When the (0001) corundum-type indium oxide surface (9.7 Å thick film) is calculated with r2SCAN+D4, the calculated band-gap energy is 1.97 eV. Measurements on bulk In2O3 (corundum type, R-3c) find a band gap of 3.0 eV (approximate).
We ran PBE on Ba3Ge7Pb2 in C2/m (remark: doubtful: the cell and its end members may not have kept one structure) and found that its mixing enthalpy with respect to R-3m BaPb3 and R-3m BaGe3 is 68.98 meV per atom.
We ran LDA on the (001) surface of W2Ag in Fmmm (13.9 Å film) and found that its workfunction is 5.91 eV.
When the (110) tetragonal silver indium sulfide surface (4.1 Å thick film) is calculated with PBEsol+D3(BJ), the ionisation energy is 6.14 eV.
We ran PET-OMAD-S (machine-learned potential) on CdTe2Zn in P4/mmm and found that its mean atomic volume is 25.0 Å3/atom.
We ran r2SCAN+rVV10 on Fe_Ru in FeSi-type ruthenium monosilicide in P213 (12.5% Fe-doped) and found that its calculated max. energy gap near EF is 0.261 eV and its calculated energy separation between the highest filled and lowest empty states is 0.261 eV. Measurements on undoped RuSi (P213) find a band gap of 0.31 eV (activated resistivity).
When GaInSb2 in P3m1 is calculated with RPBE (remark: doubtful: it includes the strain energy of another functional's geometry), the formation enthalpy is -0.10 eV atom⁻¹.
When Sn_Si^{0} (site 4 of 4) in C5Si4Sn in P3m1 (pure-element reservoirs, 30-atom supercell) is calculated with LDA (remark: doubtful: it includes the strain energy of another functional's geometry), the defect formation energy is 2.05 eV.
We ran r2SCAN+rVV10 on an isolated sheet of niobium disulfide in R-3m (4-layer) and found that its workfunction is 5.45 eV.
When the (100) AsIn3Sb2 surface in I-4m2 (6.8 Å thick film) is calculated with LDA, the ionisation energy is 4.81 eV.
We ran PBE on cubic perovskite NbO3Sr in Pm-3m and found that its cell parameter a is 4.061 Å, its density ρ is 5.665 g/cm³, its average nearest-neighbor distance is 2.199 Å and its mean nearest-neighbour (NN) distance of niobium for a coordination number of 6 is 2.031 Å. As measured, it has a = 4.023 Å (cubic perovskite).
We ran PBE+D4 on a (11-20) film of GaSb (about 8 Å thick) and found that its electron affinity χ is 3.73 eV.